DFT results

compound; symmetry; system; expt.; functional; result
Cr6O11; P-1, no. 2; -; -; r2SCAN+U; total magnetic moment per atom 0.82 μ_B/atom
V5Se8; C2/m; -; -; PBEsol+DMFT at 600 K with a fixed double counting, paramagnetic; "DMFT-calculated electronic gap of the paramagnet 0.0 eV; maximum root-mean-square z component of the instantaneous local moment in DMFT 2.60 Bohr magnetons; largest screened local moment along one axis from paramagnetic DMFT 2.20 Bohr magnetons"
CuCr2S4; Fd-3m; transition: Curie; Curie temperature = 377 K (for Cr, of the Cr moments); r2SCAN linear response, Monte Carlo; linear-response Curie temperature TC 373 K
PbTi2O6; C2/m; -; -; DFT-r2SCAN; "elastic shear modulus 65 GPa; Young modulus 173 GPa"
Sc6IrO12; R-3, no. 148; -; -; PET-OMat corrected by r2SCAN, by classical dynamics; mean linear thermal expansion coefficient from 300 to 1200 K by molecular dynamics with a DFT-corrected potential 10.6 ppm/°C
ZnTa2O6; Imm2; -; ZnTa2O6 (Pbcn): band gap = 4.36 eV; DFT-HSE06; calculated minimum direct band gap 4.54 eV
DyMg; Pm-3m; -; -; DFT-r2SCAN; "density ρ 5.70 g cm⁻³; total DOS at the Fermi energy 1.28 per eV per atom"
Ta3V7Si6; P-62m, no. 189; -; -; DFT-r2SCAN; V/N 13.9 A^3/atom